DFT results

Task: estimate the r2SCAN result for B2 TiRe.
Answer: lattice parameter a 3.104 angstrom
Measurements on it find a = 3.104 Å (diffraction).

Q: What does r²SCAN ΔSCF on r²SCAN+rVV10 geometries give for a C atom (bonded to 3 C, and to Ti of the surface) of intact adsorbed benzaldehyde on bare, unpassivated (100) TiN (coverage 0.86 per nm²) (remark: not checked against measurements)?
A: The core-level C 1s binding-energy shift (relative to C bonded to 3 C in gaseous benzaldehyde, after adding the adsorbate-free surface's work function) is -2.98 eV, the initial-state part of the C 1s shift (relative to C bonded to 3 C in gaseous benzaldehyde, after adding the adsorbate-free surface's work function) is -0.55 eV and the final-state (screening) part of the C 1s shift (relative to C bonded to 3 C in gaseous benzaldehyde, after adding the adsorbate-free surface's work function) is -2.43 eV.

Q: What does binary-encounter-Bethe (BEB) theory on Hartree-Fock orbitals with an ωB97M-V threshold give for gaseous PtBr(CO) (name: bromo(carbonyl)platinum) (remark: not checked against measurements; Hartree-Fock's electronic state may differ from DFT's)?
A: The peak electron-impact TICS is 12.2 Å² and the electron energy at which the ionization cross section peaks is 74 eV.

Q: What does r2SCAN give for wurtzite-structure GaN with 16.7% of its cation sites occupied by Gd (stress-free, one quasi-random Ga40Gd8N48 cell) (remark: the same calculation in r2SCAN+rVV10 missed its lab check)?
A: The in-plane optical dielectric constant (perpendicular to c) is 5.87 and the extraordinary component of the high-frequency dielectric tensor, E ∥ c is 5.97.

Task: estimate the HSE06 (partly with r²SCAN force constants) + T-matrix and Boltzmann transport result for an Y-on-Ga substitution in ZnInGaO4 (R3m, rhombohedral) (ordered model, neutral, 1e20 defects/cm³, averaged over directions) (remark: the same calculation in r2SCAN missed its lab check; the real, disordered material conducts heat much less well).
Answer: lattice contribution to thermal conductivity at 300 K including boundary scattering with Lb = 20 nm 5.39 W m-1 K-1, lattice contribution to thermal conductivity at 300 K including boundary scattering with Lb = 100 nm 9.47 W m-1 K-1 and lattice contribution to thermal conductivity at 300 K including boundary scattering with Lb = 1000 nm 16.1 W m-1 K-1

Task: estimate the rev-vdW-DF2 on r²SCAN+rVV10 geometries result for the reaction Ge-S + HF → Ge-F + H-S of one molecule with one Ge-S bond in GeS2 (amorphous) (lowest found in a search over such bonds) (remark: the same calculation in r2SCAN+rVV10 missed its lab check on reaction energies; a learned potential made the glass; the attacked bond doesn't fully break).
Answer: reaction energy relative to the gas-phase molecule and the pristine glass (negative = exothermic) -0.69 eV

Q: What does harmonic transition-state theory on rev-vdW-DF2 give for the surface step BH2OC(CF3)(CHC(CF3)(O))* → BHOC(CF3)(CHC(CF3)(O))* + H* on the Ru(0001) surface (remark: this method missed its lab check on barriers; DFT didn't follow the whole path)?
A: The log10 kf(200 °C) in s⁻¹ is 11.8, the log10 kf(300 °C) in s⁻¹ is 11.9, the log10 kf(400 °C) in s⁻¹ is 12.0, the common logarithm of the rate constant of the back reaction in s⁻¹ per site, at 300 °C and unit coverages is 8.7 and the log₁₀ of the surface reaction probability per collision from the gas phase at 300 °C is 0.0.

Task: estimate the PBEsol result for ScAuAl (P-62c, hexagonal) (r2SCAN structure).
Answer: ρ₀λ product along a (constant mean free path approximation) 42.7 ×10⁻¹⁶ Ω m², c-axis ρ₀λ figure of merit in the constant-mean-free-path approximation 15.0 ×10⁻¹⁶ Ω m² and resistivity-mean free path product ρλ in the constant-λ approximation (from the orientationally averaged conductivity) 26.4 ×10⁻¹⁶ Ω m²

Task: estimate the LAK on r²SCAN geometries result for an O atom (of a hydroxyl; neighbours Zn at 1.94 Å (which has 4 O), In at 2.06 Å (5 O); H at 0.979 Å; 0.98 Å from the defect) at interstitial H (charge +1; as a hydroxyl; nearest metals Zn at 2.5 Å, Zn at 2.5 Å, Zn at 2.5 Å, In at 2.6 Å and In at 2.7 Å) in amorphous multicomponent oxide with In, Ga and Zn cations in a mole ratio of 2:1:2 (remark: such values missed their lab check; a learned potential made the glass; the structure isn't a minimum in HSE06; the sign means little, as η is near 1).
Answer: ¹⁷O quadrupole coupling constant (C_Q) -5.55 MHz and asymmetry ηQ of the quadrupole coupling tensor 0.94

Q: What does transition-state theory on ωB97M-V//r²SCAN+rVV10 give for the reaction OctSH → C8H17S* + H* (by S-H scission, opening one of the surface's Si-O bonds; OctSH = 1-octanethiol) on methylated amorphous SiO2 with 2.8 Si-CH3/nm² and 1.4 OH/nm² (model of SiOCH) (2.90 nm² cell, gas at 10 Pa) (remark: r2SCAN+rVV10 missed its lab check on sticking probabilities; one patch of a glass that a learned potential made; the slab may have a lower form)?
A: The Arrhenius activation energy of the surface reaction starting from the adsorbed state at 250 °C is 1.53 eV, the log10 of the rate constant from the adsorbed state in s⁻¹ at 250 °C is -2.3, the common logarithm of the rate coefficient for the reverse process (per second) at 250 °C is 1.7 and the base-10 logarithm of the per-site forward rate in s⁻¹ at 250 °C, assuming no reverse reaction is -9.0.

Task: estimate the ωB97X-D3(BJ) result for gaseous SiHF⁺ (doublet, cation of: fluorosilylene).
Answer: stockholder (Hirshfeld) charge on Si 0.99 e, stockholder (Hirshfeld) charge on H 0.08 e, stockholder (Hirshfeld) charge on F -0.07 e, Hirshfeld Nα − Nβ for the Si atom 0.74, Hirshfeld Nα − Nβ for the H atom 0.19 and Hirshfeld Nα − Nβ for the F atom 0.07

Task: estimate the a collision-limit estimate on ωB97M-V//PBE0-D3(BJ) result for the gas-phase reaction SiHCl3 → SiCl3 + H (remark: not checked against measurements).
Answer: log10 of the upper limit to the high-pressure-limit rate constant (s⁻¹) at 200 °C -25.9, log10 of the upper limit to the high-pressure-limit rate constant (s⁻¹) at 300 °C -18.4 and log10 of the upper limit to the high-pressure-limit rate constant (s⁻¹) at 400 °C -13.2

Q: What does HSE06 give for the vacancy–B complex (V_Si–B_Si) in zinc blende Si0.5Ge0.5 (F-43m, cubic) (an ordered alloy, charge -1, spin 1, about Cs symmetry, nucleus: Ge with 3 Si at 2.42 Å, with the most spin)?
A: The atomic spin population (Voronoi partitioning) is 0.337 electrons, the PAW-sphere s spin population of the atom is 0.061 electrons, the p-orbital spin population in the atom's PAW sphere is 0.141 electrons and the Nd↑ − Nd↓ in the atom's PAW sphere is 0.001 electrons.

Task: estimate the PBE0-D3(BJ) result for the gas-phase reaction SiH3(OiPr) → SiH4 + Me2CO (remark: not checked against measurements).
Answer: enthalpy of reaction at 298 K 131.0 kJ mol⁻¹ and reaction entropy at a temperature of 298 K and a pressure of 1 bar 142 J/(mol K)

Q: What does r2SCAN give for the 90° Shockley partial in InAs (F-43m, cubic) (Burgers vector 1/6⟨112⟩, line along ⟨110⟩, glide plane (111), core structure: glide set, with the double-period reconstruction, dipole array with cores 21 Å apart) (remark: not checked against measurements)?
A: The min. bond angle (As core) is 93 deg, the largest bond angle in the As core is 132 deg, the lowest Voronoi volume change per atom with respect to the bulk, As core is -5.5 % and the max. ΔV/V_bulk of the atomic Voronoi cells at the As core is 5.9 %.

Q: What does rev-vdW-DF2 give for the elementary step CHCHCHCC* + * → CHCHCC* + CH* on Al-terminated Al3Ta(110)?
A: The C···C distance in the TS, breaking bond is 1.88 angstrom, the ν‡ (magnitude of the imaginary frequency, fixed slab) is 240 cm^-1 and the ZPVE correction to the forward barrier height is -0.11 eV.